DFT results

Compound, Space group, Case, Functional, Result, lab value
Fe₂NNi₂, "P4/mmm, tetragonal", -, DFT-PBEsol, unit-cell parameter a 3.707 angstrom; c 3.692 angstrom; mass density 7.955 g cm⁻³; mean nearest-neighbor separation 2.003 angstrom, -
FeO₆ReV, "P4₂nm, tetragonal", -, PBE+U, unit-cell parameter a 4.711 angstrom; c 9.129 angstrom, -
MoS₄Ti, "P2/m, monoclinic", "(001) biaxial strain, ε = +1%", PBE+D3(BJ), unit-cell parameter a 5.659 angstrom; unit cell dimension b 3.273 angstrom; c 6.157 angstrom; mass density 4.165 g cm⁻³; mean nearest-neighbor separation 2.411 angstrom; smallest first-neighbour distance of titanium 2.407 angstrom, -
auricupride (AuCu₃), -, -, DFT-PBEsol, unit-cell parameter a 3.713 angstrom; mass density 12.57 g cm⁻³; mean nearest-neighbor separation 2.626 angstrom, "a = 3.748 Å (L1_2, 298 K)"
Ge2BiSbS5, Cm, -1.5% uniaxial strain along [001], DFT-r2SCAN, unit-cell parameter a 12.30 angstrom; unit cell dimension b 5.517 angstrom; c 8.564 angstrom; mass density 4.748 g cm⁻³; mean nearest-neighbor separation 2.466 angstrom; smallest first-neighbour distance of germanium 2.349 angstrom, -
wurtzite cadmium sulfide, -, "(11-20) biaxial strain, ε = -2.4%", DFT-PBEsol, unit-cell parameter a 4.086 angstrom; c 6.559 angstrom; mass density 4.932 g cm⁻³; mean nearest-neighbor separation 2.506 angstrom; smallest first-neighbour distance of cadmium 2.506 angstrom; maximum first-shell bond length around cadmium 2.515 angstrom, "unstrained CdS (greenockite, hexagonal, P63mc): density = 4.82 g/cm³; unstrained CdS (wurtzite, P63mc): a = 4.16, c = 6.76 Å (300 K)"
Ag₂CuSn, "Pm, monoclinic", "(001) biaxial strain, ε = -1.2%", DFT-PBEsol, unit-cell parameter a 4.985 angstrom; unit cell dimension b 4.527 angstrom; c 5.923 angstrom; mass density 9.893 g cm⁻³; mean nearest-neighbor separation 2.761 angstrom; smallest first-neighbour distance of copper 2.695 angstrom, -
Al₄O₈Sn, "C2/m, monoclinic", "(001) biaxial strain, ε = -0.75%", DFT-PBEsol, unit-cell parameter a 11.58 angstrom; unit cell dimension b 2.986 angstrom; c 9.403 angstrom; mass density 4.309 g cm⁻³; mean nearest-neighbor separation 1.822 angstrom; smallest first-neighbour distance of aluminum 1.755 angstrom, -
brookite (titanium dioxide), -, "(001) biaxial strain, ε = +1.2%", DFT-PBEsol, unit-cell parameter a 5.192 angstrom; unit cell dimension b 9.295 angstrom; c 5.382 angstrom; mass density 4.085 g cm⁻³; mean nearest-neighbor separation 1.892 angstrom; smallest first-neighbour distance of oxygen 1.871 angstrom, "TiO2 (Pbca): a = 5.145, b = 9.184, c = 5.447 Å (diffraction, on the paper's own axes); unstrained TiO2 (brookite, Pbca): density = 4.11 g/cm³"
Ge5Si3, P3m1, +1% uniaxial strain along [11-20], DFT-PBE, unit-cell parameter a 3.990 angstrom; c 13.06 angstrom; mass density 4.100 g cm⁻³; mean nearest-neighbor separation 2.424 angstrom; smallest first-neighbour distance of silicon 2.359 angstrom; maximum first-shell bond length around silicon 2.451 angstrom, -
ordered W₀.₅Mo₀.₅S₂, "P-6m2, hexagonal", -, PBE+D3(BJ), unit-cell parameter a 3.151 angstrom; c 12.10 angstrom; mass density 6.512 g cm⁻³; mean nearest-neighbor separation 2.403 angstrom; smallest first-neighbour distance of molybdenum 2.399 angstrom; maximum first-shell bond length around molybdenum 2.399 angstrom, -
Ge₂O₆Ti, "C222, orthorhombic", -, DFT-PBEsol, unit-cell parameter a 5.412 angstrom; unit cell dimension b 9.735 angstrom; c 6.043 angstrom; mass density 3.016 g cm⁻³; mean nearest-neighbor separation 1.748 angstrom, -
HfO₈SiZr₂, "I-4, tetragonal", -, DFT-PBE, unit-cell parameter a 4.983 angstrom; c 10.52 angstrom; mass density 6.574 g cm⁻³; mean nearest-neighbor separation 1.894 angstrom; smallest first-neighbour distance of hafnium 2.026 angstrom; maximum first-shell bond length around hafnium 2.026 angstrom, -
TiNb2CN2, I4mm, -, DFT-PBE, unit-cell parameter a 3.111 angstrom; c 13.16 angstrom; mass density 7.136 g cm⁻³; mean nearest-neighbor separation 2.154 angstrom; smallest first-neighbour distance of carbon 2.073 angstrom; maximum first-shell bond length around carbon 2.200 angstrom, -
ordered LiCl₀.₈Br₀.₂, "Immm, orthorhombic", pressurized to 7.5 GPa, DFT-PBEsol, unit-cell parameter a 3.446 angstrom; unit cell dimension b 4.879 angstrom; c 17.22 angstrom; mass density 2.941 g cm⁻³; mean nearest-neighbor separation 2.400 angstrom; smallest first-neighbour distance of bromine 2.440 angstrom, -
InGa3Al4N8, Cm, +1.5% uniaxial strain along [001], DFT-r2SCAN, unit-cell parameter a 21.34 angstrom; unit cell dimension b 3.170 angstrom; c 5.625 angstrom; mass density 4.922 g cm⁻³; mean nearest-neighbor separation 1.917 angstrom; smallest first-neighbour distance of nitrogen 1.834 angstrom, -
ZrMoP, P-62m, -0.8% biaxial strain in the (0001) plane, DFT-PBEsol, unit-cell parameter a 6.826 angstrom; c 3.438 angstrom; mass density 7.832 g cm⁻³; mean nearest-neighbor separation 2.556 angstrom; smallest first-neighbour distance of zirconium 2.694 angstrom; maximum first-shell bond length around zirconium 2.967 angstrom, -
AlCCrSi, "R3m, rhombohedral", pressurized to 6 GPa, DFT-PBE, unit-cell parameter a 2.884 angstrom; mass density 4.449 g cm⁻³; mean nearest-neighbor separation 2.123 angstrom; mean Al-site bond distance (CN = 3) 2.004 angstrom, -
Al₂FeGa, "P4₂/mnm, tetragonal", -, DFT-PBE, unit-cell parameter a 6.242 angstrom; c 6.473 angstrom, -
phenacite-type germanium nitride, -, uniaxial strain ε = -1.5% along [1-100], DFT-PBEsol, unit-cell parameter a 7.975 angstrom; c 3.088 angstrom; mass density 5.290 g cm⁻³; mean nearest-neighbor separation 1.832 angstrom; smallest first-neighbour distance of nitrogen 1.827 angstrom; maximum first-shell bond length around nitrogen 1.847 angstrom, "unstrained Ge3N4 (P63/m): a = 8.038, c = 3.074 Å (powder); unstrained Ge3N4 (rhombohedral, R-3): density = 5.25 g/cm³ (pycnometry)"
ordered Sc₀.₈In₀.₂N, "R-3m, rhombohedral", "(0001) biaxial strain, ε = +2%", DFT-r2SCAN, unit-cell parameter a 3.282 angstrom; c 38.80 angstrom; mass density 5.018 g cm⁻³; mean nearest-neighbor separation 2.285 angstrom; smallest first-neighbour distance of indium 2.333 angstrom; maximum first-shell bond length around indium 2.333 angstrom, -
ordered MoSe₀.₂₅Te₁.₇₅, "P3m1, trigonal", "(0001) biaxial strain, ε = +1%", rev-vdW-DF2, unit-cell parameter a 3.540 angstrom; c 27.72 angstrom; mass density 7.486 g cm⁻³; mean nearest-neighbor separation 2.708 angstrom; smallest first-neighbour distance of tellurium 2.731 angstrom; maximum first-shell bond length around tellurium 2.741 angstrom, -
InN₃Sc₂, "P-3m1, trigonal", -, DFT-r2SCAN, unit-cell parameter a 3.232 angstrom; c 7.820 angstrom; mass density 5.791 g cm⁻³; mean nearest-neighbor separation 2.260 angstrom; smallest first-neighbour distance of scandium 2.244 angstrom; maximum first-shell bond length around scandium 2.272 angstrom, -
CrFO₃S, "Pnma, orthorhombic", -, PBE+U, unit-cell parameter a 5.876 angstrom; unit cell dimension b 5.520 angstrom; c 11.38 angstrom, -
BiTaTe₄, "Pmn2₁, orthorhombic", -, PBE+D3(BJ), unit-cell parameter a 3.865 angstrom; unit cell dimension b 7.463 angstrom; c 12.71 angstrom; mass density 8.160 g cm⁻³; mean nearest-neighbor separation 2.822 angstrom, -
FeNiPt₂, "P4/mmm, tetragonal", pressurized to 3 GPa, DFT-PBE, unit-cell parameter a 3.848 angstrom; c 3.663 angstrom; mass density 15.45 g cm⁻³; mean nearest-neighbor separation 2.656 angstrom; smallest first-neighbour distance of nickel 2.656 angstrom; maximum first-shell bond length around nickel 2.721 angstrom, "FeNiPt2 (ferronickelplatinum, P4/mmm) at ambient pressure: a = 3.871, c = 3.635 Å, density = 15.39 g/cm³ (calculated from X-ray cell)"
Cd8S4Se3Te, Pm, +2% uniaxial strain along [001], DFT-PBE, unit-cell parameter a 7.424 angstrom; unit cell dimension b 4.312 angstrom; c 14.64 angstrom; mass density 5.022 g cm⁻³; mean nearest-neighbor separation 2.619 angstrom; smallest first-neighbour distance of cadmium 2.565 angstrom, -
Au₃Cd₂, "C2/m, monoclinic", -, DFT-PBEsol, unit-cell parameter a 9.142 angstrom; unit cell dimension b 4.147 angstrom; c 6.489 angstrom; mass density 15.11 g cm⁻³; mean nearest-neighbor separation 2.879 angstrom; lattice parameter β (conventional cell) 133.2 °, -
Mg3BiPAs2, P-6m2, -, DFT-r2SCAN, unit-cell parameter a 4.677 angstrom; c 10.90 angstrom; mass density 3.720 g cm⁻³; mean nearest-neighbor separation 2.557 angstrom, -
lithium zinc niobate, "P4₁22, tetragonal", uniaxial strain ε = -0.8% along [001], DFT-PBEsol, unit-cell parameter a 6.082 angstrom; c 8.281 angstrom; mass density 4.971 g cm⁻³; mean nearest-neighbor separation 1.931 angstrom; smallest first-neighbour distance of niobium 1.871 angstrom; maximum first-shell bond length around niobium 2.156 angstrom, "unstrained LiZnNbO4 (P4122): a = 6.082, c = 8.382 Å (293 K, diffraction)"
BaPd2CTe, P4mm, -, DFT-PBEsol, unit-cell parameter a 3.912 angstrom; c 6.730 angstrom; mass density 7.898 g cm⁻³; mean nearest-neighbor separation 2.506 angstrom; smallest first-neighbour distance of palladium 2.146 angstrom; maximum first-shell bond length around palladium 2.146 angstrom, -
CaMn₂Sb₂, "P-3m1, trigonal", "(0001) biaxial strain, ε = -1.6%", DFT-PBEsol, unit-cell parameter a 4.286 angstrom; c 7.478 angstrom; mass density 5.492 g cm⁻³; mean nearest-neighbor separation 2.697 angstrom; smallest first-neighbour distance of antimony 2.586 angstrom; maximum first-shell bond length around antimony 2.679 angstrom, "unstrained CaMn2Sb2 (P-3m1): a = 4.52, c = 7.456 Å (single crystal, 120 K, single-crystal XRD)"